Al$_2$LaO$_6$Y in I$\bar{4}$2m, +3% biaxial strain in the (001) plane by DFT-PBE -> average volume per atom 11 Å³/atom
Pt3Ni3Sn2 in P-4m2 by PET-OMat-S (machine-learned potential) -> average volume per atom 15 Å³/atom
MgO$_8$SiV$_2$ in Amm2 by PET-OMat-S (machine-learned potential) -> average volume per atom 11 Å³/atom
SrCaAsCl in Pmmm by DFT-r2SCAN -> average volume per atom 29 Å³/atom
NZr in F$\bar{4}$3m by DFT (LDA) -> average volume per atom 15 Å³/atom; vs lab value: NZr (Fm-3m): volume 11.99 Å³/atom (diffraction)
GaSb, -1.6% uniaxial strain along [001] by DFT-PBEsol -> average volume per atom 28 Å³/atom
Fe in I4/mmm by WC -> average volume per atom 10 Å³/atom; vs lab value: Fe (Im-3m): volume 11.84 Å³/atom (diffraction)
AlRh$_4$SbZr$_2$ in R$\bar{3}$m, -2% biaxial strain in the (0001) plane by DFT-r2SCAN -> average volume per atom 16 Å³/atom